Computed values

r2SCAN meta-GGA gives the (110) surface of Al5 Ga4 Zn1 in P2/m, No. 10 (6.1 Å film) a work function of 4.44 eV.
DFT (PBEsol) predicts that the (100) surface of Al2 Cu1 La1 Ni1 in P4/nmm, No. 129 (10.6 Å film) has a work function of 3.79 eV.
HSE06 hybrid DFT predicts that a (11-20) film of SrAu2Ga2Sn (about 9 Å thick, with Cd for the outermost Au) has a work function of 3.65 eV.
DFT (PBEsol) predicts that the (010) surface of Cr1 V3 in Immm, No. 71 (8.3 Å film) has a work function of 4.83 eV.
HISS predicts that the (112̄0) surface of Cu6 Ta1 Ti2 in P6/mmm, No. 191 (10.9 Å film) has a work function of 4.87 eV.
HSE06 hybrid DFT gives the (112̄0) surface of C4 Nb1 Ta2 W1 in R3m, No. 160 (7.8 Å film) a work function of 4.07 eV.
r2SCAN meta-GGA gives the (100) surface of Pd3 Pt2 Zn2 in C2/m, No. 12 (13.1 Å film) a work function of 4.78 eV.
DFT (PBEsol) predicts that the (101) surface of ZrV2Ga4 in I4/mmm (8.0 Å film) has a work function of 4.63 eV.
HSE06 hybrid DFT gives a (001) film of La5 Ru1 Te4 (about 10 Å thick (on the ordered crystal's own axes), with Fe for the outermost Ru) a work function of 3.18 eV.
DFT (PBEsol) gives the (112̄0) surface of Cu2 P2 U1 in P3̄m1, No. 164 (3.8 Å film) a work function of 3.89 eV.
HSE06 hybrid DFT gives a (11-20) film of C2 Ta2 V1 (about 9 Å thick (on the ordered crystal's own axes), with Ti for the outermost Ta) a work function of 3.29 eV.
HSEsol predicts that the (110) surface of Nb3W4Mo in P4mm (6.7 Å film) has a work function of 4.80 eV.
BLYP gives the (100) surface of Ba1 Ge3 Zn1 in I4mm, No. 107 (9.4 Å film) a work function of 2.94 eV.
DFT (PBEsol) predicts that a neutral F vacancy (site 2 of 2) in a sheet of ReOF2 (32-atom cell) (remark: doubtful) has a work function of 6.52 eV.
r2SCAN+SOC gives the (100) surface of Ru1 Zr5 in C2/m, No. 12 (15.4 Å film) a work function of 3.41 eV.
DFT (PBEsol) gives the (101̄0) surface of Au3 Sr1 in R3̄m, No. 166 (12.1 Å film) a work function of 3.84 eV.
Experimentally, Bi2CuO4 (P4/ncc) has a work function of 5.79 eV (film, UPS secondary-electron cutoff). HSE06 hybrid DFT predicts that the (100) surface of bismuth cuprate in I4/mmm, No. 139 (9.8 Å film) has a work function of 4.84 eV.
r2SCAN meta-GGA predicts that the (110) surface of Y3Cu4Zn2 in C2/m (3.9 Å film) has a work function of 2.94 eV.
r2SCAN+rVV10 gives the (110) surface of Ir1 Ni1 Sc1 Ti1 in F4̄3m, No. 216 (6.6 Å film) a work function of 4.06 eV.
BEEF-vdW predicts that the (010) surface of SrPt2In2 in C2/m (8.8 Å film) has a work function of 3.94 eV.
r2SCAN+SOC predicts that the (100) surface of Ge4 Hf2 Ti3 in P2₁/c, No. 14 (12.9 Å film) has a work function of 4.89 eV.
DFT (PBEsol) predicts that the (110) surface of Nb1 Pt1 Si1 in Pnma, No. 62 (4.9 Å film) has a work function of 4.77 eV.
r2SCAN+SOC gives the (100) surface of Au1 Pd2 Zr1 in I4/mmm, No. 139 (8.1 Å film) a work function of 4.27 eV.
r2SCAN+SOC gives the (100) surface of Cu2 Si2 Y1 in I4/mmm, No. 139 (3.9 Å film) a work function of 4.02 eV.
DFT (PBEsol) predicts that the (110) surface of Sc5PdGa4 in P4/mmm (9.4 Å film) has a work function of 3.79 eV.
DFT (PBEsol) gives a (10-10) film of Au1 Cu5 (about 12 Å thick ({11-20} on the underlying hexagonal axes)) a work function of 4.50 eV.
r2SCAN meta-GGA predicts that a neutral Ga vacancy (next to 1 Ga, 2 S and 1 Se) in a sheet of Ga2SeS (32-atom cell) (remark: doubtful) has a work function of 5.84 eV.
HSE06 hybrid DFT predicts that the (101) surface of Ge2 Hf1 Ti2 in P4/mbm, No. 127 (12.2 Å film) has a work function of 3.80 eV.
HSE06 hybrid DFT predicts that the (100) surface of CrAu8 in I4/mmm (8.6 Å film) has a work function of 4.90 eV.
r2SCAN meta-GGA gives the (100) surface of Au1 Ge2 Zr2 in P4/mbm, No. 127 (6.8 Å film) a work function of 3.43 eV.
DFT-LDA gives the (001) surface of Bi1 O6 Pb2 Ru1 in P2₁/c, No. 14 (8.3 Å film) (remark: not the ground state) a work function of 4.18 eV.
r2SCAN+D3(BJ)-ATM predicts that the (001) surface of Ba2 Cu1 O4 in I4/mmm, No. 139 (12.8 Å film) has a work function of 3.23 eV.